Calculated properties

Calculations on PaCuSrS₄ (P2₁/m, #11) with r2SCAN shifted to the HSE06 gap yield a zero-frequency electronic refractive index of 3.00, an electronic contribution to the dielectric constant of 9.00, an optical constant n at 589 nm of 3.10, a birefringence Δn at long wavelengths of 0.430, a birefringence value (Δn) at λ = 589 nm of 0.476 and a threshold energy for direct absorption of 1 per micrometer of 1.39 eV. With r2SCAN+rVV10 shifted to the HSE06 gap, we obtain for TlKS (P2₁/m, #11) a zero-frequency electronic refractive index of 2.39, an electronic contribution to the dielectric constant of 5.70, an optical constant n at 589 nm of 2.65, a birefringence Δn at long wavelengths of 0.048, a birefringence value (Δn) at λ = 589 nm of 0.195 and a threshold energy for direct absorption of 1 per micrometer of 2.46 eV. With r2SCAN+U shifted to the HSE06 gap, we obtain for strontium manganite (SrMnO₃) (P6₃mc, #186) a zero-frequency electronic refractive index of 2.15, an electronic contribution to the dielectric constant of 4.61, an optical constant n at 589 nm of 2.23, a birefringence Δn at long wavelengths of 0.261, a birefringence value (Δn) at λ = 589 nm of 0.303 and an Abbe value of 19. Experiment gives SrMnO3 (cubic perovskite, Pm-3m) an electronic permittivity of 7.6 (ceramic, 300 K, infrared reflectivity above the phonon frequencies). Calculations on TaCoO₄ (P2/c, #13) with r2SCAN+U shifted to the HSE06 gap yield a zero-frequency electronic refractive index of 2.37, an electronic contribution to the dielectric constant of 5.64, an optical constant n at 589 nm of 2.48, a birefringence Δn at long wavelengths of 0.096, a birefringence value (Δn) at λ = 589 nm of 0.114 and an Abbe value of 17. Calculations on Bi₂Te₇Cl₈ (P-1, #2) with r2SCAN+rVV10 shifted to the HSE06 gap yield a zero-frequency electronic refractive index of 2.91, an electronic contribution to the dielectric constant of 8.44, an optical constant n at 589 nm of 3.66, a birefringence Δn at long wavelengths of 0.665, a birefringence value (Δn) at λ = 589 nm of 1.582 and a threshold energy for direct absorption of 1 per micrometer of 1.08 eV. With r2SCAN shifted to the HSE06 gap, we obtain for Ta₂CdRa₃O₉ (P-3m1, #164) a zero-frequency electronic refractive index of 2.06, an electronic contribution to the dielectric constant of 4.23, an optical constant n at 589 nm of 2.10, a birefringence Δn at long wavelengths of 0.016, a birefringence value (Δn) at λ = 589 nm of 0.017 and an Abbe value of 37. With r2SCAN+U+rVV10 shifted to the HSE06 gap, we obtain for KVBr4 (P-1) a zero-frequency electronic refractive index of 1.96, an electronic contribution to the dielectric constant of 3.82, an optical constant n at 589 nm of 2.08, a birefringence Δn at long wavelengths of 0.191, a birefringence value (Δn) at λ = 589 nm of 0.303 and a threshold energy for direct absorption of 1 per micrometer of 2.47 eV. With r2SCAN+rVV10 shifted to the HSE06 gap, we obtain for Ca6AsP2Cl3 (C2/m) a zero-frequency electronic refractive index of 2.31, an electronic contribution to the dielectric constant of 5.34, an optical constant n at 589 nm of 2.58, a birefringence Δn at long wavelengths of 0.053, a birefringence value (Δn) at λ = 589 nm of 0.160 and a threshold energy for direct absorption of 1 per micrometer of 2.41 eV. Calculations on BaPb2HgF8 (Pmmm) with r2SCAN shifted to the HSE06 gap yield a zero-frequency electronic refractive index of 1.73, an electronic contribution to the dielectric constant of 2.98, an optical constant n at 589 nm of 1.76, a birefringence Δn at long wavelengths of 0.011, a birefringence value (Δn) at λ = 589 nm of 0.013 and an Abbe value of 35. With r2SCAN shifted to the HSE06 gap, we obtain for MgRb₂H₄ (Pnma, #62) a zero-frequency electronic refractive index of 1.62, an electronic contribution to the dielectric constant of 2.62, an optical constant n at 589 nm of 1.66, a birefringence Δn at long wavelengths of 0.004, a birefringence value (Δn) at λ = 589 nm of 0.003 and an Abbe value of 23. With r2SCAN shifted to the HSE06 gap+SOC, we obtain for PbLiKCl₄ (P2₁/m, #11) a zero-frequency electronic refractive index of 1.86, an electronic contribution to the dielectric constant of 3.47, an optical constant n at 589 nm of 1.92, a birefringence Δn at long wavelengths of 0.078, a birefringence value (Δn) at λ = 589 nm of 0.086 and an Abbe value of 21. With r2SCAN+rVV10 shifted to the HSE06 gap, we obtain for PtTeSe₄ (C2/m, #12) a zero-frequency electronic refractive index of 4.60, an electronic contribution to the dielectric constant of 21.1, an optical constant n at 589 nm of 5.12, a birefringence Δn at long wavelengths of 0.471, a birefringence value (Δn) at λ = 589 nm of 0.628 and a threshold energy for direct absorption of 1 per micrometer of 0.69 eV. Calculations on ZrPbK₂Te₄ (P2/m, #10) with r2SCAN+rVV10 shifted to the HSE06 gap yield a zero-frequency electronic refractive index of 3.12, an electronic contribution to the dielectric constant of 9.74, an optical constant n at 589 nm of 2.99, a birefringence Δn at long wavelengths of 0.705, a birefringence value (Δn) at λ = 589 nm of 0.631 and a threshold energy for direct absorption of 1 per micrometer of 1.15 eV. With r2SCAN+rVV10 shifted to the HSE06 gap, we obtain for Al₂Ag₂Te₃S (C2, #5) a zero-frequency electronic refractive index of 2.64, an electronic contribution to the dielectric constant of 6.95, an optical constant n at 589 nm of 2.90, a birefringence Δn at long wavelengths of 0.065, a birefringence value (Δn) at λ = 589 nm of 0.081 and a threshold energy for direct absorption of 1 per micrometer of 2.42 eV. With r2SCAN shifted to the HSE06 gap, we obtain for Ag3PS3 (R3c) a zero-frequency electronic refractive index of 2.63, an electronic contribution to the dielectric constant of 6.93, an optical constant n at 589 nm of 2.86, a birefringence Δn at long wavelengths of 0.178, a birefringence value (Δn) at λ = 589 nm of 0.237 and a threshold energy for direct absorption of 1 per micrometer of 2.75 eV. With r2SCAN shifted to the HSE06 gap, we obtain for YSc2N3 (P-3m1) a zero-frequency electronic refractive index of 2.95, an electronic contribution to the dielectric constant of 8.69, an optical constant n at 589 nm of 3.47, a birefringence Δn at long wavelengths of 0.018, a birefringence value (Δn) at λ = 589 nm of 0.019 and a threshold energy for direct absorption of 1 per micrometer of 1.77 eV. Calculations on PaCaNa₂F₈ (I-4m2, #119) with r2SCAN shifted to the HSE06 gap yield a zero-frequency electronic refractive index of 1.46, an electronic contribution to the dielectric constant of 2.14, an optical constant n at 589 nm of 1.47, a birefringence Δn at long wavelengths of 0.014, a birefringence value (Δn) at λ = 589 nm of 0.016 and an Abbe value of 90. Calculations on UAgK₂Cl₈ (P2/m, #10) with r2SCAN+U shifted to the HSE06 gap yield a zero-frequency electronic refractive index of 1.71, an electronic contribution to the dielectric constant of 2.91, an optical constant n at 589 nm of 2.06, a birefringence Δn at long wavelengths of 0.097, a birefringence value (Δn) at λ = 589 nm of 0.922 and a threshold energy for direct absorption of 1 per micrometer of 2.07 eV. Calculations on AuSbSe (Pc) with r2SCAN+rVV10 shifted to the HSE06 gap yield a zero-frequency electronic refractive index of 4.07, an electronic contribution to the dielectric constant of 16.6, an optical constant n at 589 nm of 4.80, a birefringence Δn at long wavelengths of 0.870, a birefringence value (Δn) at λ = 589 nm of 1.828 and a threshold energy for direct absorption of 1 per micrometer of 0.84 eV. Calculations on Cu2FeSiS4 (I-42m) with r2SCAN shifted to the HSE06 gap yield a zero-frequency electronic refractive index of 2.54, an electronic contribution to the dielectric constant of 6.46, an optical constant n at 589 nm of 2.73, a birefringence Δn at long wavelengths of 0.070, a birefringence value (Δn) at λ = 589 nm of 0.097 and a threshold energy for direct absorption of 1 per micrometer of 2.77 eV. Calculations on RbYS₂O₈ (P2/c, #13) with r2SCAN shifted to the HSE06 gap yield a zero-frequency electronic refractive index of 1.61, an electronic contribution to the dielectric constant of 2.59, an optical constant n at 589 nm of 1.62, a birefringence Δn at long wavelengths of 0.042, a birefringence value (Δn) at λ = 589 nm of 0.044 and an Abbe value of 77. With r2SCAN+U+rVV10 shifted to the HSE06 gap, we obtain for TiGaCs₂I₆ (Immm, #71) a zero-frequency electronic refractive index of 2.26, an electronic contribution to the dielectric constant of 5.11, an optical constant n at 589 nm of 2.67, a threshold energy for direct absorption of 1 per micrometer of 2.09 eV, a calculated absorption edge offset above Eg of 0.10 eV and a threshold energy for direct absorption of 10 per micrometer of 2.68 eV. Calculations on Ag₂NaRbBr₄ (I222, #23) with r2SCAN+rVV10 shifted to the HSE06 gap yield a zero-frequency electronic refractive index of 1.87, an electronic contribution to the dielectric constant of 3.51, an optical constant n at 589 nm of 1.93, a birefringence Δn at long wavelengths of 0.116, a birefringence value (Δn) at λ = 589 nm of 0.127 and a threshold energy for direct absorption of 1 per micrometer of 3.60 eV. Calculations on BaPdO3 (R-3m) with r2SCAN shifted to the HSE06 gap yield a zero-frequency electronic refractive index of 2.53, an electronic contribution to the dielectric constant of 6.42, an optical constant n at 589 nm of 2.86, a birefringence Δn at long wavelengths of 0.198, a birefringence value (Δn) at λ = 589 nm of 0.157 and a threshold energy for direct absorption of 1 per micrometer of 2.27 eV.